Calculated properties

phonons at Γ and the response to a field (r²SCAN+rVV10) gives Ge2SbTe2 in R3m (temperature: 300, bands: hse06, carriers: electrons, doping: 19) a zero-frequency dielectric constant ε(0) given to AMSET of 76.9 and an effective polar phonon frequency in energy units of 17 meV. r²SCAN gives a (001) slab of orthorhombic GaOCl in Pbca an E_surf of 0.0 J m⁻². As measured, La2O2Te (I4/mmm) has a volume of 22.13 Å³/atom (diffraction). HSE06 predicts that trigonal La2O2Te in P-3m1 has a cell volume per atom of 22 Å³/atom. r²SCAN gives cubic Sr20La7O26 in Fm-3m a mass density of 5.60 g/cm³, a crystal binding energy relative to isolated atoms of 5.48 eV per atom and a total DOS at the Fermi energy of 0.136 per eV per atom. HSE06 predicts that rhombohedral Sr6ScGa(BO3)6 in R-3 has a calculated VBM–CBM gap of 6.7 eV. r²SCAN predicts that Y2Ir3Ge5 in P4mm has a ΔE_f of -0.7 eV per atom. Boltzmann equation in r²SCAN gives Sc3AsSe3 in Pm-3m (temperature: 300) a r2SCAN average phonon linewidth-to-frequency ratio at 300 K of 1.3 % and a ratio of coherence conductivity κ_c to total lattice thermal conductivity κ_L at 300 K (BTE with the r2SCAN functional) of 2.48 %. an independent-particle absorption spectrum (r²SCAN, shifted to HSE06's gap) gives PbFCl-type CaBrF in P4/nmm (gap: HSE06, wavelength: 589, thickness: 500) a calculated blueshift of the optical absorption onset from the electronic band gap of 0.18 eV, a RI at 589 nm of 1.79 and a double refraction for 589 nm light of 0.065. r²SCAN gives a (100) slab of orthorhombic CaZn3O4 in Pmn21 an E_surf of 0.8 J m⁻². Boltzmann equation in the hybrid HSE06 gives orthorhombic Te2O5 in Pna21 (temperature: 300) a mode-averaged phonon linewidth normalized by frequency at 300 K with the HSE06 hybrid functional of 1.5 % and a HSE06 BTE fraction of phonon thermal conductivity arising from intermode tunneling at 300 K of 5.17 %. HSE06 gives orthorhombic LiIn4P3TeS in Imm2 a calculated VBM–CBM gap of 1.1 eV. r²SCAN gives the (111) surface of MnRuSn in F-43m an E_surf of 1.2 J m⁻². r²SCAN gives a (211) slab of L21 Ni2NbAl (spin-paired calculation) an E_surf of 2.4 J m⁻². r²SCAN gives hexagonal ordered W0.5Mo0.5N2 in P-6m2 a B_0 of 364 GPa. r²SCAN gives kyanite-type Al2GeO5 a magnetic moment per atom of 0.0 μ_B/atom. HSE06 gives orthorhombic Rb2Hg2ZnSnSb4 in P21212 a magnetic moment per atom of 0.0 μ_B/atom. r²SCAN predicts that rhombohedral Os2Ir3 in R-3m has a magnetic moment per atom of 0.0 μ_B/atom. strained cells' levels (r²SCAN, without spin-orbit coupling) predicts that rhombohedral CdHfN2 in R-3m (temperature: 600, bands: hse06, carriers: holes, doping: 19) has a deformation potential constant for holes of 2.2 eV. HSE06 gives monoclinic NbSeBr3 in P2/c a calculated direct band gap of 1.82 eV. Boltzmann equation in r²SCAN+U predicts that Ni2FeF6 in Pbcn has a κ_C/(κ_P + κ_C) at T = 300 K (r2SCAN+U phonon BTE) of 14.00 % and a mean phonon Γ/ω at 300 K (r2SCAN+U BTE) of 2.20 %. r²SCAN gives rhombohedral Ca2Ge3O8 in R-3m (temperature: 300) a max. principal κ_L (300 K, BTE, r2SCAN) of 16.20 W m⁻¹ K⁻¹, a direction-averaged phonon thermal conductivity of the isotopically pure crystal at 300 K from the Boltzmann transport equation with r2SCAN of 15.16 W m⁻¹ K⁻¹, a τ_4ph⁻¹/τ_tot⁻¹ for heat-carrying modes (r2SCAN-BTE, T = 300 K) of 1.9 %, a phonon MFP at 50% of cumulative κ_L at 300 K from the Boltzmann transport equation with r2SCAN of 60.8 nm, an aa component of the lattice thermal conductivity tensor at 300 K (BTE with r2SCAN force constants) of 16.20 W m⁻¹ K⁻¹ and a b-axis κ_l at T = 300 K obtained by solving the BTE with the r²SCAN functional of 16.20 W m⁻¹ K⁻¹. r²SCAN gives trigonal Mg3Zn3Mn2Mo7ON14 in P3m1 a mass density of 7.09 g/cm³, an energy above the convex hull of competing phases of 14 meV/atom and a total DOS at the Fermi energy of 0.04 per eV per atom. r²SCAN gives tetragonal Lu2ScAl5O12 in I41/acd a ΔE_f of -3.5 eV per atom. GGA-PBEsol predicts that Zr3RuC in P4/mmm has a modulus of elasticity in shear of 82 GPa and a Young's modulus of elasticity of 213 GPa.